Simulation summary

Within DFT (r2SCAN), Na3Sb(AsF6)2F6 in P312 is found to have a density of 3.44 g/cm³, an energy above competing phases of 3 meV/atom and a cohesive energy of 3.77 eV/atom.
HfPd3 in Pm-3m was studied in DFT (r2SCAN), where its volume equals 15.8 Å³/atom. Experiment gives HfPd3 (P63/mmc) a volume of 15.57 Å³/atom (diffraction).
Mg3AsP in R-3 was studied in hybrid DFT (HSE06), where its theoretical band gap equals 1.69 eV.
MgMn2Sb2 in P-3m1 was studied in r²SCAN+rVV10, where its magnetic moment equals 0.00 μB/atom.
IrIn3 in Pnma was studied in DFT (r2SCAN), where its density equals 10.66 g/cm³, its energy above competing phases equals -24 meV/atom, its cohesive energy equals 3.85 eV/atom and its states at Fermi level equals 0.37 per eV per atom.
MgAl2S4 in C2/m was studied in r²SCAN+rVV10, where its formation energy equals -1.36 eV/atom.
Within DFT (r2SCAN), Y2RhAl in Fm-3m is found to have a resistivity at 300 K of 29.1 μΩ cm.
Within DFT (r2SCAN), SmPdP in P6_3/mmc is found to have a formation energy of -1.40 eV/atom.
Within DFT (r2SCAN), ordered Mg0.4Zn0.6Pt in Cmmm is found to have a formation energy of -0.76 eV/atom.
Within Boltzmann equation in PET-MAD, on a structure that the potential relaxed and DFT didn't, Y2O3 in C2/m (temperature: 300) is found to have a share of the lattice thermal conductivity that is tunnelling between modes at 300 K by the Boltzmann equation in a learned potential of 19 %, a share of the heat-carrying phonons' scattering that is by four-phonon collisions at 300 K by the Boltzmann equation in a learned potential of 11 % and a free path beyond which half of the heat is carried at 300 K by the Boltzmann equation in a learned potential of 14.5 nm.
Within DFT (r2SCAN), Na2RhGaH6 in Fm-3m is found to have a formation energy of -0.23 eV/atom.
SiNF in Pca2_1 was studied in hybrid DFT (HSE06), where its theoretical least direct gap equals 7.49 eV.
Within hybrid DFT (HSE06), Cs2AgInCl6 double perovskite in Fm-3m is found to have a magnetic moment of 0.00 μB/atom.
Within hybrid DFT (HSE06), TlSbS2 in Cm is found to have a theoretical least direct gap of 0.48 eV. In the lab, TlSbS2 (P-1) shows a smallest direct gap of 1.69 eV (300 K, reflectivity).
TeO3 in R-3c was studied in hybrid DFT (HSE06), where its theoretical band gap equals 2.93 eV. Measurements on it find a band gap of 3.25 eV (VF3-type rhombohedral (phase I, beta-TeO3), powder).
Within DFT (r2SCAN), Li2O2 in Pmmn is found to have a density of 2.36 g/cm³, an energy above competing phases of 17 meV/atom and a cohesive energy of 3.72 eV/atom. Experimentally, Li2O2 (P63/mmc) has a density of 2.297 g/cm³.